DFT results

formula, symmetry, system, measured, method, cell volume per atom [Å³ per atom]
In3Ag5O4, "C2/m, no. 12", at 4 GPa, -, DFT-PBE, 18.8
Sr2HfSnO6, P4/mmm, -, -, SevenNet-0 (machine-learned potential), 14.1
GeSi3, R3m, at 4 GPa, -, DFT (LDA), 19.3
wurtzite GaN, "P63mc, no. 186", at 10 GPa, GaN (P63mc) at ambient pressure: volume 11.52 Å³/atom (diffraction), PET-OMat-S (machine-learned potential), 11.1
ZrO2, P42/nmc, -1.2% biaxial strain in the (110) plane, unstrained ZrO2 (P42/nmc): volume 11.16 Å³/atom (diffraction), DFT-PBE, 11.3
Na6AsPS4Se4, "P1, no. 1", -0.5% biaxial strain in the (001) plane, -, PET-OMAD-S+D3(BJ) (machine-learned potential), 20.8
ScGe2SbTe5, "P3m1, no. 156", -, -, rev-vdW-DF2, 29.1
C54 TiSi2, "Fddd, no. 70", -, volume 14.14 Å³/atom (diffraction), DFT-PBE, 14.2
pyrochlore Cd2Sb2O7, -, -, -, DFT-PBEsol, 12.5
W3Mn20C6, Fm-3m, -, -, DFT-PBE, 10.0
Al3B3N5P, P3m1, -, -, r2SCAN+D3(BJ), 12.2
TiHf2NbS8, "Cmm2, no. 35", -, -, DFT-PBEsol, 20.7
In3SbAs2, "P3m1, no. 156", -, -, DFT-PBEsol, 30.2
Pd3Nb2Te8, "Pbam, no. 55", -, -, DFT-r2SCAN, 28.1
Na3SbO4, "P-43n, no. 218", +1% biaxial strain in the (111) plane, unstrained Na3SbO4 (P2/c): volume 12.21 Å³/atom (diffraction), DFT-r2SCAN, 14.9
CaMg2Bi2, "P-3m1, no. 164", +1.5% uniaxial strain along [0001], unstrained CaMg2Bi2 (P-3m1): volume 29.76 Å³/atom (diffraction), r2SCAN+D3(BJ), 29.9